First-principles data

α-AlLiSi₂O₆ | r²SCANh | elastic constant C33: 293 GPa | elastic constant C44: 106 GPa | elastic constant C66: 85.7 GPa
cubic RhAs₃ (Im3̄, #204) | r²SCANh | bulk modulus: 134 GPa [observed: bulk modulus 130 GPa (skutterudite)]
LaCoGe3 (I4mm) | r²SCAN+rVV10 | lattice constant a: 4.326 Å | lattice constant c: 9.813 Å [observed: a = 4.351, c = 9.872 Å (tetragonal BaNiSn3 type, 300 K, powder X-ray diffraction)]
antimonselite (Sb₂Se₃) | BEEF-vdW | volume: 31 Å³ per atom [observed: volume 26.92 Å³/atom (diffraction)]
CsTmZnTe3 (Cmcm), on the r2SCAN+rVV10 structure | G0W0@r²SCAN (remark: 4f levels left out) | theoretical band gap: 2.7 eV
h-InTbO₃ | r²SCAN0 (remark: 4f levels left out) | theoretical least direct gap: 4.94 eV
t-Se | HSE06 hybrid DFT | volume: 33 Å³ per atom [observed: volume 27.10 Å³/atom (diffraction)]
orthorhombic BeSiN₂ (Pna2₁, #33) | revPBE | elastic constant C33: 488 GPa | elastic constant C44: 152 GPa | elastic constant C66: 177 GPa